First-principles data

CdMg2O4Zn (P4/mmm, tetragonal) by r²SCAN -> cell volume per atom 10.7 Å3/atom
Heusler Co2FeGe, external pressure of 5 GPa by CHGNet 0.3.0 (machine-learned potential) -> cell volume per atom 11.5 Å3/atom
InO4ScZn (R3m, rhombohedral) by LDA -> cell volume per atom 12.3 Å3/atom
GeSSe (Pc, monoclinic) by PBEsol -> cell volume per atom 25.1 Å3/atom
HfSnS4 (P-3m1), +1.6% uniaxial strain along [11-20] by PET-OMAD-S+D3(BJ) (machine-learned potential) -> cell volume per atom 20.9 Å3/atom
rock-salt scandium(III) nitride (Fm-3m, cubic) by PBE -> cell volume per atom 11.5 Å3/atom [experiment: volume 10.94 Å³/atom (diffraction)]
MoS4Sn (P-6m2, hexagonal), (0001) plane strained biaxially by +2.4% by rev-vdW-DF2 -> cell volume per atom 20.7 Å3/atom
Ag3RhSn4 (P2/m, monoclinic) by vdW-DF2 -> cell volume per atom 26.5 Å3/atom
HfMo2TiO8 (P2/m), +0.5% uniaxial strain along [001] by r²SCAN -> cell volume per atom 11.5 Å3/atom
cubic antiperovskite Ba3NSb (Pm-3m) by PET-OMat-S (machine-learned potential) -> cell volume per atom 34.4 Å3/atom
Pb2CoWO6 (C2/m) by PBE+U -> cell volume per atom 13.3 Å3/atom
AlGaIn2O6 (P-6m2, hexagonal) by revPBE+D3(BJ) -> cell volume per atom 11.5 Å3/atom
MoS2Se2W (P3m1, trigonal) by r2SCAN+rVV10 -> cell volume per atom 19.3 Å3/atom
Ba3O7Ti2 (Fmm2, orthorhombic), (001) plane strained biaxially by +2% by PET-MAD-S 1.6 (machine-learned potential) -> cell volume per atom 14.8 Å3/atom
γ-TiAl (P4/mmm), at 3 GPa by PBE -> cell volume per atom 15.8 Å3/atom
L12 Co3Ti (Pm-3m, cubic) by SCAN (remark: doubtful) -> cell volume per atom 11.6 Å3/atom [experiment: volume 11.38 Å³/atom (diffraction)]
HfNb3O3Se5 (Pmm2, orthorhombic) by PBEsol -> cell volume per atom 19.4 Å3/atom
CaO4Sr (I422, tetragonal), +3% strain applied along the [001] axis by CHGNet 0.3.0 (machine-learned potential) -> cell volume per atom 12.8 Å3/atom
C6NbTa2Ti3 (P3m1, trigonal), (0001) plane strained biaxially by +2.4% by PBEsol -> cell volume per atom 10.8 Å3/atom
AsGa3PSb (P3m1, trigonal) by PBE -> cell volume per atom 24.8 Å3/atom
RuCoSi4 (R-3m), at 12 GPa by PBE -> cell volume per atom 13.1 Å3/atom
Cr2MoN4W (P3m1, trigonal), (0001) plane strained biaxially by -3% by PBE -> cell volume per atom 8.8 Å3/atom
O8Si3Sn (C2, monoclinic) by PBEsol -> cell volume per atom 15.6 Å3/atom
P3-sodium cobalt oxide by PBEsol -> cell volume per atom 9.4 Å3/atom